Computed values

[PBE] Co7Ge6Hf4 (Im-3m): cell parameter a = 7.839 Å
[PBE+D3(BJ)] LiMo3S6 (P-3m1), at 1.5 GPa: cell parameter a = 3.190 Å, c lattice constant = 17.60 Å, crystallographic density Dx = 5.217 g/cm3, mean nearest-neighbour distance = 2.416 Å, shortest bond length from Mo to its first coordination sphere = 2.404 Å, maximum first-shell Mo–neighbour separation r_max = 2.447 Å
[PBE] CoCu (P-6m2): cell parameter a = 2.494 Å, c lattice constant = 4.264 Å, crystallographic density Dx = 8.857 g/cm3, mean nearest-neighbour distance = 2.494 Å, shortest bond length from Cu to its first coordination sphere = 2.494 Å, maximum first-shell Cu–neighbour separation r_max = 2.572 Å
[PBEsol] Pt3NiGe2Si2 (Pm), -1.5% biaxial strain in the (001) plane: cell parameter a = 5.494 Å, unit-cell parameter b = 3.510 Å, c lattice constant = 6.054 Å, crystallographic density Dx = 12.03 g/cm3, mean nearest-neighbour distance = 2.409 Å, shortest bond length from Pt to its first coordination sphere = 2.411 Å
[PBE+D3(BJ)] Cl8HfZr (P-1), -3.6% biaxial strain in the (100) plane: cell parameter a = 6.553 Å, unit-cell parameter b = 7.130 Å, c lattice constant = 11.54 Å, crystallographic density Dx = 3.447 g/cm3, mean nearest-neighbour distance = 2.385 Å, shortest bond length from Cl to its first coordination sphere = 2.307 Å
[PBEsol] Co6Ge6Ti (P6/mmm), -4.5% biaxial strain in the (0001) plane: cell parameter a = 4.738 Å, c lattice constant = 7.847 Å, crystallographic density Dx = 9.113 g/cm3, mean nearest-neighbour distance = 2.409 Å, shortest bond length from Co to its first coordination sphere = 2.369 Å, maximum first-shell Co–neighbour separation r_max = 2.462 Å
[PBE] BiGaIIn (P63mc): cell parameter a = 5.166 Å, c lattice constant = 13.04 Å, crystallographic density Dx = 5.736 g/cm3, mean nearest-neighbour distance = 2.877 Å
[PBE] CuAl2-type chromium diantimonide (I4/mcm), spins ferromagnetic: cell parameter a = 6.533 Å, c lattice constant = 5.757 Å, crystallographic density Dx = 7.989 g/cm3, mean nearest-neighbour distance = 2.847 Å; vs observed: CrSb2 (loellingite, Pnnm): density = 7.24 g/cm³
[r2SCAN] BiSb5Se2Te7, sheet: cell parameter a = 4.253 Å, unit-cell parameter b = 22.16 Å, mean nearest-neighbour distance = 2.963 Å, thickness t measured between outermost atomic centres = 7.503 Å
[PBEsol] m-hafnium oxide, +2.4% biaxial strain in the (001) plane: cell parameter a = 5.200 Å, unit-cell parameter b = 5.280 Å, c lattice constant = 5.154 Å, crystallographic density Dx = 10.05 g/cm3, mean nearest-neighbour distance = 2.097 Å, shortest bond length from O to its first coordination sphere = 2.068 Å; vs observed: HfO2 (P21/c): a = 5.116, b = 5.172, c = 5.295 Å (on the paper's own axes); unstrained HfO2 (monoclinic, baddeleyite type, P21/c): density = 10.108 g/cm³ (298 K, X-ray density)
[PBE] C5Si4Sn (I-4m2): cell parameter a = 3.188 Å, c lattice constant = 22.70 Å, crystallographic density Dx = 4.191 g/cm3, mean nearest-neighbour distance = 1.934 Å, shortest bond length from Sn to its first coordination sphere = 2.135 Å, maximum first-shell Sn–neighbour separation r_max = 2.135 Å
[PBEsol] In3Sn2 (Fmmm), +0.8% biaxial strain in the (001) plane: cell parameter a = 4.415 Å, unit-cell parameter b = 4.818 Å, c lattice constant = 24.52 Å, crystallographic density Dx = 7.410 g/cm3, mean nearest-neighbour distance = 3.268 Å, shortest bond length from Sn to its first coordination sphere = 3.268 Å
[PBE] HgO6Sn2Zn (R3): cell parameter a = 5.523 Å, c lattice constant = 14.70 Å, crystallographic density Dx = 7.687 g/cm3, mean nearest-neighbour distance = 2.098 Å, shortest bond length from O to its first coordination sphere = 2.076 Å, maximum first-shell O–neighbour separation r_max = 2.357 Å
[r2SCAN] Cs3O8Ta (I-42m), -1.5% biaxial strain in the (110) plane: cell parameter a = 7.444 Å, c lattice constant = 8.165 Å, crystallographic density Dx = 5.197 g/cm3, mean nearest-neighbour distance = 1.910 Å, shortest bond length from Ta to its first coordination sphere = 2.008 Å, maximum first-shell Ta–neighbour separation r_max = 2.067 Å; vs observed: unstrained Cs3O8Ta (K3CrO8 type, I-42m): a = 7.38, c = 8.36 Å
[PBEsol] Ba2Sn3 (Immm), +1.6% biaxial strain in the (010) plane: cell parameter a = 5.114 Å, unit-cell parameter b = 6.455 Å, c lattice constant = 10.67 Å, crystallographic density Dx = 5.946 g/cm3, mean nearest-neighbour distance = 3.267 Å, shortest bond length from Ba to its first coordination sphere = 3.617 Å
[PBE] Ta3V8W (R3m), -1.2% biaxial strain in the (0001) plane: cell parameter a = 4.957 Å, c lattice constant = 24.95 Å, crystallographic density Dx = 10.64 g/cm3, mean nearest-neighbour distance = 2.627 Å, shortest bond length from V to its first coordination sphere = 2.475 Å, maximum first-shell V–neighbour separation r_max = 2.545 Å
[PBEsol] BrClCu2 (Amm2): cell parameter a = 3.457 Å, unit-cell parameter b = 3.506 Å, c lattice constant = 11.28 Å, crystallographic density Dx = 5.891 g/cm3, mean nearest-neighbour distance = 2.508 Å
[PBEsol] GaInN2 (P3m1), -2.4% biaxial strain in the (0001) plane: cell parameter a = 3.274 Å, c lattice constant = 11.16 Å, crystallographic density Dx = 6.816 g/cm3, mean nearest-neighbour distance = 1.995 Å, shortest bond length from Ga to its first coordination sphere = 1.913 Å, maximum first-shell Ga–neighbour separation r_max = 1.990 Å
[PBEsol] quartz-type aluminum arsenate: cell parameter a = 5.049 Å, c lattice constant = 11.33 Å, crystallographic density Dx = 3.305 g/cm3, mean nearest-neighbour distance = 1.706 Å, shortest bond length from Al to its first coordination sphere = 1.756 Å, maximum first-shell Al–neighbour separation r_max = 1.762 Å; vs observed: a = 5.028, c = 11.228 Å (low-quartz type, single crystal, 300 K, single-crystal X-ray diffraction), density = 3.25 g/cm³
[PBE] FeLuNiO4 (R3m), -3% biaxial strain in the (0001) plane: cell parameter a = 3.316 Å, c lattice constant = 25.22 Å, crystallographic density Dx = 7.332 g/cm3, mean nearest-neighbour distance = 1.963 Å, shortest bond length from Fe to its first coordination sphere = 1.894 Å, maximum first-shell Fe–neighbour separation r_max = 1.921 Å
[PBEsol] Ta3NbO10 (Pm), at 15 GPa: cell parameter a = 3.811 Å, unit-cell parameter b = 3.754 Å, c lattice constant = 12.69 Å, crystallographic density Dx = 7.278 g/cm3, mean nearest-neighbour distance = 1.871 Å, shortest bond length from O to its first coordination sphere = 1.795 Å
[PBE] cubic double perovskite MoO6Sr2Zn, at 4.5 GPa: cell parameter a = 7.935 Å, crystallographic density Dx = 5.750 g/cm3, mean nearest-neighbour distance = 2.105 Å, average distance from the Zn site to its 6 nearest neighbors = 2.056 Å
[PBEsol] wurtzite magnesium oxide: cell parameter a = 3.301 Å, c lattice constant = 5.016 Å, crystallographic density Dx = 2.828 g/cm3, mean nearest-neighbour distance = 1.974 Å; vs observed: MgO (periclase, Fm-3m): density = 3.58 g/cm³ (298 K)
[rev-vdW-DF2] H2OSn2 (C2/m): cell parameter a = 9.050 Å, unit-cell parameter b = 7.691 Å, c lattice constant = 4.879 Å, crystallographic density Dx = 5.015 g/cm3, mean nearest-neighbour distance = 2.003 Å, interaxial angle β in the conventional cell = 95.00 deg